{"formula": "CoVO3F", "sg": "Cmc21", "xc": "DFT (r2SCAN)", "maximum local spin moment [μ_B]": 2.900}
{"formula": "A15 GaV3", "case": "ferromagnetic configuration", "xc": "DFT-LDA", "remark": "doubtful", "maximum local spin moment [μ_B]": 0.000}
{"formula": "Ni2AgAsO6", "sg": "R3", "case": "ferromagnetic (10-11) planes stacked antiferromagnetically", "xc": "DFT (PBEsol)", "maximum local spin moment [μ_B]": 1.360, "relative energy E_rel (FM-initialized state taken as zero) [meV per Ni atom]": 0.17}
{"formula": "SrMnSb2", "sg": "P4/nmm", "case": "+1.5% biaxial strain in the (001) plane, other dimensions held", "xc": "SCAN+rVV10", "maximum local spin moment [μ_B]": 4.111, "E_strain [meV/atom]": 4.758, "average in-plane normal stress (+ tensile, − compressive) [GPa]": 1.750, "experiment": "unstrained SrMnSb2 (orthorhombic Pnma): ordered moment 4 μB (single crystal, for Mn, 80 K, single-crystal neutron diffraction)"}
{"formula": "NiLaBaSbO6", "sg": "Cm", "case": "at 8 GPa", "xc": "mBJ", "maximum local spin moment [μ_B]": 1.786}
{"formula": "TiRhCoGe", "sg": "R3m", "xc": "DFT (PBEsol)", "maximum local spin moment [μ_B]": 1.159}
{"formula": "ordered K0.5Rb0.5UO3", "sg": "Fm-3m", "case": "uniaxial strain ∥ [111]: +3%, transverse dimensions constant", "xc": "hybrid DFT (HSE06)", "maximum local spin moment [μ_B]": 0.886}
{"formula": "VCsCl3", "sg": "P63/mmc", "case": "(0001) plane strained biaxially by +1.5%", "xc": "PBEsol+U", "remark": "doubtful: the run may have ended in a false, metastable or unconverged electronic or spin state", "maximum local spin moment [μ_B]": 2.040, "experiment": "unstrained VCsCl3 (CsNiCl3 type, P63/mmc): ordered moment 1.97 μB (for V)"}
{"formula": "double perovskite Ba2NiMoO6", "sg": "Fm-3m", "xc": "r2SCAN+rVV10", "maximum local spin moment [μ_B]": 1.701, "experiment": "ordered moment 2.04 μB (for Ni, by neutron diffraction, on a powder)"}
{"formula": "NbCrBa2O6", "sg": "Fm-3m", "case": "under uniaxial strain of -1.6% in the [111] direction", "xc": "r2SCAN+rVV10", "remark": "not the ground state", "maximum local spin moment [μ_B]": 2.748}
{"formula": "Ga9Cr2Ca", "sg": "P6/mmm", "xc": "DFT (PBE)", "maximum local spin moment [μ_B]": 1.340}
{"formula": "PtFe2", "sg": "C2/m", "xc": "DFT (PBEsol)", "maximum local spin moment [μ_B]": 2.809}
{"formula": "C14H24CoN2O15As4", "sg": "C2/c", "case": "same cell size and shape as C14H24CoN2O15P4", "xc": "SCAN0", "remark": "doubtful: the run may have ended in a false, metastable or unconverged electronic or spin state", "maximum local spin moment [μ_B]": 0.900}
{"formula": "NpLi3O4", "sg": "Fmmm", "xc": "HSE06+SOC", "maximum local spin moment [μ_B]": 1.807, "maximum absolute m_orb over all atomic sites [μ_B]": 2.579}
{"formula": "WMnSr2O6", "sg": "P21/c", "case": "(100) plane strained biaxially by +0.8%", "xc": "DFT (r2SCAN)", "remark": "not the ground state", "maximum local spin moment [μ_B]": 4.325, "E_strain [meV/atom]": 1.230, "average in-plane normal stress (+ tensile, − compressive) [GPa]": 1.906, "experiment": "unstrained WMnSr2O6 (P21/c): ordered moment 4.54 μB (for Mn, 2.4 K, neutron powder diffraction)"}
{"formula": "CuS2C2O6H6", "sg": "P-1", "xc": "PBEsol+SOC", "maximum local spin moment [μ_B]": 0.658, "maximum absolute m_orb over all atomic sites [μ_B]": 0.082}
{"formula": "CoK2Te2", "sg": "Ibam", "case": "ferromagnetic (010) planes stacked antiferromagnetically", "xc": "hybrid DFT (HSE06)", "maximum local spin moment [μ_B]": 2.454}
{"formula": "SnCr2MnO6", "sg": "R3", "xc": "DFT (r2SCAN)", "maximum local spin moment [μ_B]": 4.476}
{"formula": "MnK2GeF6", "sg": "R-3", "case": "magnetic ordering: UUD", "xc": "mBEEF", "maximum local spin moment [μ_B]": 4.599, "ΔE vs. the calculation with initially parallel spins [meV per Mn atom]": -1.508}
{"formula": "MnCuO2", "sg": "P-1", "case": "under uniaxial strain of -1% in the [100] direction", "xc": "hybrid DFT (HSE06)", "maximum local spin moment [μ_B]": 3.761, "E_strain [meV/atom]": 1.067, "uniaxial tensile stress (negative in compression) [GPa]": -2.558, "experiment": "unstrained MnCuO2 (triclinic low-temperature crednerite (C-1 setting), P-1): ordered moment 3.03 μB (for Mn, 4 K, neutron powder diffraction)"}
{"formula": "CrV2S4Se2", "sg": "P3m1", "case": "(0001) plane strained biaxially by +2.25%", "xc": "hybrid DFT (HSE06)", "remark": "doubtful: the cells may be in different spin or electronic states, so their differences needn't come from the stated change", "maximum local spin moment [μ_B]": 1.217}
{"formula": "URbF6", "sg": "R-3", "xc": "hybrid DFT (HSE06)", "maximum local spin moment [μ_B]": 1.075}
{"formula": "K3ErV2O8", "sg": "P-3m1", "xc": "hybrid DFT (HSE06)", "maximum local spin moment [μ_B]": 2.956}
{"formula": "MnNaO2", "sg": "P-1", "xc": "DFT (r2SCAN)", "maximum local spin moment [μ_B]": 3.655, "experiment": "ordered moment 2.92 μB (for Mn, neutron powder diffraction)"}
{"formula": "Ba2MnB2O6", "sg": "C2/m", "case": "spins ferromagnetic", "xc": "r2SCAN+SOC", "maximum local spin moment [μ_B]": 4.555, "maximum absolute m_orb over all atomic sites [μ_B]": 0.000}
{"formula": "Cr2Ba3O8", "sg": "R-3m", "xc": "hybrid DFT (HSE06)", "remark": "doubtful: the run may have ended in a false, metastable or unconverged electronic or spin state", "maximum local spin moment [μ_B]": 0.878}
{"formula": "LiErS2", "sg": "R-3m", "xc": "DFT (PBEsol)", "maximum local spin moment [μ_B]": 2.754}
{"formula": "VClBr3", "sg": "Pmn21", "xc": "HSE06+D3(BJ)", "maximum local spin moment [μ_B]": 1.052}
{"formula": "MoRb2OCl5", "sg": "I4mm", "case": "(110) biaxial strain, ε_∥ = +2%, ε_⊥ = 0", "xc": "DFT (PBEsol)", "maximum local spin moment [μ_B]": 0.809, "E_strain [meV/atom]": 1.371, "average in-plane normal stress (+ tensile, − compressive) [GPa]": 0.501}
{"formula": "VNiLa2O6", "sg": "R-3", "case": "at 3 GPa", "xc": "DFT (r2SCAN)", "maximum local spin moment [μ_B]": 1.636}
{"formula": "OsSc2LiO6", "sg": "P21/c", "case": "(001) plane strained biaxially by +1.5%", "xc": "DFT (PBEsol)", "maximum local spin moment [μ_B]": 1.957, "E_strain [meV/atom]": 3.284, "average in-plane normal stress (+ tensile, − compressive) [GPa]": 3.430}
{"formula": "Mn2CsF5", "sg": "Imma", "xc": "DFT (r2SCAN)", "maximum local spin moment [μ_B]": 4.610}